Calculated properties

## MgTa₂O₆ (magnesium tantalate) (C2/m)
r2SCAN results
calculated electronic band gap: 5.02 eV
experimental value: MgTa2O6 (P42/mnm): optical gap 4.28 eV (at an unstated temperature, from the absorption edge in transmission, on a single crystal)

## ordered Sr₂Cd₀.₅Hg₀.₅As₂ (Cm), +0.5% biaxial strain in the (001) plane
HSE06 results
average volume per atom: 29.2 Å^3/atom

## ZnHfS₃ (R-3c)
r2SCAN+D3(BJ)-ATM results
formation enthalpy: -1.38 eV/atom

## RbBa₂O₆At (R-3)
HISS results
min. optical phonon freq. at Γ (imag. as negative): 69.09 cm^-1

## HgCd2Te3 (Pmn21)
r2SCAN results
min. optical phonon freq. at Γ (imag. as negative): 18.57 cm^-1
average lattice thermal conductivity at 300 K: 1.269 W/m·K
directionally averaged lattice thermal conductivity at 300 K without isotope scattering: 1.274 W/m·K

## ZrNiCuZn (F-43m)
PBEsol results
calculated electronic band gap: 0.00 eV

## K4Au4SeS3 (Pm)
r2SCAN results
mean nearest-neighbour (NN) distance of selenium for a coordination number of 2: 2.442 Å

## Cs₂PtCl₂Br₂ (Pmm2)
r2SCAN results
min. optical phonon freq. at Γ (imag. as negative): 51.12 cm^-1
ε∞ (isotropic average): 2.654
long-wavelength refractive index n∞ averaged over polarisation directions: 1.629

## orthorhombic tungsten trioxide (Pbcn), +1% uniaxial strain along [100]
r2SCAN results
remark: without LO-TO splitting
maximum zone-center phonon frequency (no LO-TO splitting): 1081 cm^-1

## orthorhombic ZnSiN2 (Pna21), +5.4% shear strain between [001] and [100]
PBEsol results
remark: without LO-TO splitting
maximum zone-center phonon frequency (no LO-TO splitting): 924 cm^-1

## ordered LiAlSi₀.₇₅Ge₀.₂₅ (P-43m)
PBEsol results
average volume per atom: 17.2 Å^3/atom

## CsNaAg2Se2 (P-3m1)
r2SCAN results
formation enthalpy: -0.78 eV/atom

## Ba₂SeH₂ (I4/mmm)
HSE06 results
remark: without LO-TO splitting
maximum zone-center phonon frequency (no LO-TO splitting): 856 cm^-1

## BaCa₅Sr₃Mg₃ (Cmm2)
r2SCAN results
N(E) within ~0.4 eV of EF: 1.034 states/eV per atom
largest normal-mode wavenumber at the simulation cell's Brillouin-zone center: 188.5 cm^-1
ΔE_mix vs. P4/mmm Ba₂SrMg and P4/mmm Ca₂SrMg: 7.532 meV/atom

## Ca₃N₂ (calcium nitride) (P-3m1), -1.2% biaxial strain in the (10-10) plane
PBEsol results
strain energy per atom: 0.700 meV/atom
average in-plane stress (σxx + σyy)/2 (tensile > 0): -0.538 GPa

## Mg₂CdPd₃Zn₂ (Immm)
vdW-DF3-opt1 results
formation enthalpy: -0.53 eV/atom

## Co₃Si (Pm-3m), +0.75% biaxial strain in the (111) plane
HSE06 results
average volume per atom: 11.7 Å^3/atom

## ordered MgAgGaSe₁.₅S₁.₅ (P1)
HSE06 results
formation enthalpy: -0.88 eV/atom

## CaMnSiCO₆ (R3)
HSE06 results
average volume per atom: 12.2 Å^3/atom

## Y4O (Pm-3m)
PBEsol results
formation enthalpy: -1.14 eV/atom

## GaSbSe₄ (P-42c)
LDA results
remark: doubtful: it relaxed to a cell whose proportions differ from the given one's by over 8%
formation enthalpy: -0.17 eV/atom

## Ru₂Pt (R32)
optB88-vdW results
average volume per atom: 14.4 Å^3/atom

## InGaMgO₄ (Imma)
r2SCAN results
hole eff. mass (directional harmonic avg.): 1.383 mₑ

## C15 NbCr₂ (Fd-3m), -1.6% uniaxial strain along [001]
PBEsol results
remark: without LO-TO splitting
maximum zone-center phonon frequency (no LO-TO splitting): 418 cm^-1

## LiKMoSe₄ (I-4)
HSE06 results
calculated electronic band gap: 2.04 eV

## SrSWO₆ (P3)
DD-r2SCANH results
calculated electronic band gap: 5.97 eV

## ordered Mg₀.₇₅Cd₀.₂₅O (P3m1)
SevenNet-l3i5+D3(BJ) (machine-learned potential) results
compression modulus: 112 GPa

## Ti₃Ir₂NiAl₃ (P-62m), +3% biaxial strain in the (0001) plane
MACE-MPA-0 (machine-learned potential) results
remark: without LO-TO splitting
maximum zone-center phonon frequency (no LO-TO splitting): 275 cm^-1

## FrLuTe₂ (P6₃/mmc)
r2SCAN results
static dielectric constant: 11.9

## In₅AlP₄As₂ (P3m1), on the lattice of In5AlP4Sb2
PBEsol results
min. optical phonon freq. at Γ (imag. as negative): 32.95 cm^-1

## Ta₂Nb₂Pt (Cm)
r2SCAN results
N(E) within ~0.4 eV of EF: 0.763 states/eV per atom
largest normal-mode wavenumber at the simulation cell's Brillouin-zone center: 237.2 cm^-1
ΔE_mix vs. I4/m Ta₄Pt and I4/m Nb₄Pt: -0.023 meV/atom

## Li₂AuI (Fm-3m)
rSCAN results
effective mass of electrons: 0.17 mₑ